PBE predicts that ordered In0.5Sc0.5N [P3m1, No. 156] (remark: doubtful) has a harmonic average of the effective mass of holes over crystal directions of 0.588 m0. PBEsol+D3(BJ) gives ordered Mg0.75Zn0.25O [Pm-3m, No. 221] (remark: doubtful) a harmonic average of the effective mass of holes over crystal directions of 0.780 m0. PBE+D3 gives ordered Ge0.5Si0.5C [P-6m2, No. 187] (-2% uniaxial strain along [1-100]) (remark: doubtful) a harmonic average of the effective mass of holes over crystal directions of 0.557 m0. RPBE predicts that FeSeS [P21212] (2 + 2 superlattice) (remark: doubtful) has a harmonic average of the effective mass of holes over crystal directions of 2.010 m0. GLLB-SC gives cuprous chloride [F-43m, No. 216] (on the lattice of CuBr) a harmonic average of the effective mass of holes over crystal directions of 1.136 m0. Experiment gives unstrained CuCl (F-43m) a hole mass of 2 m_e. TASK predicts that MgGeO2 [R-3m, No. 166] has a harmonic average of the effective mass of holes over crystal directions of 0.638 m0. GLLB-SC predicts that ordered Sc0.5Al0.5N [P-4m2, No. 115] (+1.5% biaxial strain in the (100) plane) has a harmonic average of the effective mass of holes over crystal directions of 1.856 m0. PBEsol gives wurtzite zinc sulphide (at 5 GPa) a harmonic average of the effective mass of holes over crystal directions of 0.438 m0, a shear modulus (VRH average) of 32.63 GPa, a VRH Young's modulus of 88.26 GPa, a c11 of 145.3 GPa and a c12 of 81.81 GPa. Measurements on ZnS (P63mc) at ambient pressure find a hole mass of 1.4 m_e (along c, top), a shear modulus of 33.3 GPa (single crystal), a Young's modulus of 87.3 GPa (single crystal), a C11 of 131.2 GPa and a C12 of 60 GPa (single crystal, ultrasonic).